Compound & Symmetry & Case & measured & Theory & Remark & Result \\
\hline
CuMo$_{2}$Al$_{3}$ & P4/mmm, #123 & -1% biaxial strain in the (001) plane & - & HSE06 & - & electronic density of states near the Fermi level (within about 0.2 eV) 0.382 states/eV per atom; energy difference ΔE with respect to the unstrained lattice 2.750 meV/atom; average of the two in-plane principal stresses (tension taken as positive) -3.020 GPa \\
AsS & P$\bar{3}$m1, #164 & - & AsS (P21/c): volume 24.90 Å³/atom (296 K, diffraction) & LDA & doubtful: it relaxed to a cell whose proportions differ from the given one's by over 8% & V/N 19.2 Å3/atom \\
Nb3Sn2 & P4/mbm & - & - & r2SCAN & - & V/N 19.8 Å3/atom \\
Mg$_{4}$Ca$_{3}$Sr & P4/mmm, #123 & - & - & r2SCAN & - & formation energy from the elements -0.07 eV atom⁻¹ \\